At the SevenNet-l3i5 (machine-learned potential) level, Mn2Pt5Co in P3m1, #156 (remark: without LO-TO splitting) shows a maximum zone-center phonon frequency (no LO-TO splitting) of 263 cm⁻¹. According to rigid-ion Morse (force field), MgCo2O3 in C2/m (remark: without LO-TO splitting) has a maximum zone-center phonon frequency (no LO-TO splitting) of 681 cm⁻¹. According to r2SCAN meta-GGA, TiP-type HfAs in P63/mmc has an a of 3.787 angstrom, a cell parameter along the c axis of 12.68 angstrom, a density of 10.69 g/cm^3 and a mean nearest-neighbor separation of 2.672 angstrom. Experiment gives it a = 3.765, c = 12.68 Å (TiAs type, 298 K). According to r2SCAN meta-GGA, In3Ga2BN6 in P3m1 has a density of 6.340 g/cm^3, a mean nearest-neighbor separation of 1.911 angstrom, an a of 3.286 angstrom, a cell parameter along the c axis of 16.21 angstrom and an avg. 1NN shell distance (N site) of 2.012 angstrom. At the HSEsol level, WAl8 in I4/mmm, #139 shows a DOS near E_F (about ±0.2 eV) of 0.415 states/eV per atom. According to GGA-PBEsol, Rh2Co3 in Fmmm (at 2.5 GPa) has a maximum first-shell bond length around cobalt of 3.038 angstrom and a (V − V_0)/V_0 of -1.019 %. According to PET-OMat-S (machine-learned potential), WO3 in P-42_1m, #113 (-2.4% uniaxial strain along [001]) has a volume per atom of 14.1 A^3/atom. In the lab, unstrained WO3 (P21/c) shows a volume of 13.22 Å³/atom (diffraction). At the r2SCAN meta-GGA level, LaAuGa6 in P4/mmm, #123 shows an a of 4.516 angstrom, a cell parameter along the c axis of 7.713 angstrom, a density of 7.962 g/cm^3, a mean nearest-neighbor separation of 2.654 angstrom, a d_min(La–first shell) of 3.363 angstrom and a maximum first-shell bond length around lanthanum of 3.416 angstrom. At the r2SCAN meta-GGA level, Sc7AlN8 in Imm2, #44 (at 8 GPa) shows a volume per atom of 12.5 A^3/atom. According to GGA-PBEsol, Fe4PtNi in P6/mmm (-1% biaxial strain in the (0001) plane) has a net spin moment of 1.31 μB/atom. At the HSE06 hybrid DFT level, LaLuO3 in Pnma, #62 shows a ΔE_f of -3.66 eV per atom. According to GGA-PBEsol, InGa2AlAs4 in I-4, #82 has a bulk modulus K of 66 GPa. According to GGA-PBEsol, SmCsSe2 in R-3m, #166 has an a of 4.320 angstrom, a cell parameter along the c axis of 24.50 angstrom, a density of 5.552 g/cm^3 and a mean nearest-neighbor separation of 3.086 angstrom. At the GGA-PBEsol level, Ba2RhZnSe6 in Fm-3m, #225 shows a near-E_F spin polarization of -11.02 % and a largest atomic spin magnetic moment of 0.429 μ_B. According to GGA-PBEsol, Sc3CoAg2 in Cmmm, #65 has a volume per atom of 17.7 A^3/atom. According to r2SCAN+D3(BJ), C16H11ISe in P1, #1 (remark: doubtful) has a reciprocal of the direction-averaged inverse hole effective mass of 2.761 mₑ. According to r2SCAN meta-GGA, LiNbSe3 in R-3, #148 has a reciprocal of the direction-averaged inverse hole effective mass of 0.661 mₑ. According to r2SCAN meta-GGA, D022-Mn3Ga in I4/mmm, #139 (remark: not the ground state) has a DOS near E_F (about ±0.2 eV) of 0.473 states/eV per atom, a Fermi-surface average of v_F of 2.800 10⁵ m/s, a near-E_F spin polarization of -39.94 %, a G_H of 70.48 GPa, a Young's modulus (Voigt–Reuss–Hill average) of 173.1 GPa and a largest atomic spin magnetic moment of 3.228 μ_B. In the lab, it shows an ordered moment of 2 μB (powder, for Mn, neutron diffraction). According to GGA-PBEsol, NaCa2Ga4 in Immm (-0.75% biaxial strain in the (100) plane) has a volume per atom of 22.8 A^3/atom. At the SevenNet-l3i5 (machine-learned potential) level, WHf3S4Se4 in R3m (remark: without LO-TO splitting) shows a maximum zone-center phonon frequency (no LO-TO splitting) of 320 cm⁻¹. At the GGA-PBEsol level, chalcopyrite AgGaS2 in I-42d, #122 (+3.6% biaxial strain in the (100) plane) shows an effective mass of electrons of 0.12 mₑ. At the PET-OMat-S (machine-learned potential) level, NbNiCo2 in P4/mmm, #123 shows a ΔE_f of -0.19 eV per atom. At the v2-sregTM level, GdNbO4 in I41/a shows a largest atomic spin magnetic moment of 6.792 μ_B. At the rev-vdW-DF2 level, TiSOCl6 in P-1 (-2% biaxial strain in the (001) plane) shows a volume per atom of 23.7 A^3/atom. At the GGA-PBEsol level, Nb3MoC2N2 in P3m1, #156 shows a volume per atom of 10.5 A^3/atom. At the PET-MAD-S 1.6 (machine-learned potential) level, GaAlSe2 in I4/mcm (+1.5% biaxial strain in the (001) plane) shows a strain energy of 1.874 meV/atom and a mean in-plane stress σ_∥ (positive = tensile) of 0.810 GPa. At the GGA-PBEsol level, BaMgAg2Nb2O8 in P-3, #147 (on the lattice of BaMgAg2As2O8) shows a bulk modulus K of 119 GPa. At the GGA-PBEsol level, Sc4PbAsTe2 in P2/m shows a DOS near E_F (about ±0.2 eV) of 0.408 states/eV per atom, a G_H of 40.34 GPa, a Young's modulus (Voigt–Reuss–Hill average) of 101.9 GPa, a ν (Hill average) of 0.264, a longitudinal wave speed c_L in a polycrystal of 4.464 km s⁻¹ and a polycrystalline transverse sound velocity of 2.530 km s⁻¹. At the r2SCAN meta-GGA level, Ba4NiAgO8 in Cmmm, #65 (+2% uniaxial strain along [100]) shows an a of 5.868 angstrom, a b of 12.96 angstrom, a cell parameter along the c axis of 5.714 angstrom, a density of 6.448 g/cm^3, a mean nearest-neighbor separation of 2.163 angstrom and a d_min(Ba–first shell) of 2.623 angstrom. At the HSE06 hybrid DFT level, Au7Cu2 in P-31m, #162 shows a calculated energy band gap of 0.00 eV. According to MACE-MPA-0 (machine-learned potential), Ba4Co in Pm-3m, #221 (remark: without LO-TO splitting) has a maximum zone-center phonon frequency (no LO-TO splitting) of 83 cm⁻¹. At the r2SCAN meta-GGA level, RbPrSe2 in R-3m, #166 (at 2 GPa) (remark: doubtful: the run may have ended in a false, metastable or unconverged electronic or spin state) shows a DOS near E_F (about ±0.2 eV) of 2.153 states/eV per atom, a Fermi-surface average of v_F of 0.437 10⁵ m/s and a largest atomic spin magnetic moment of 1.920 μ_B.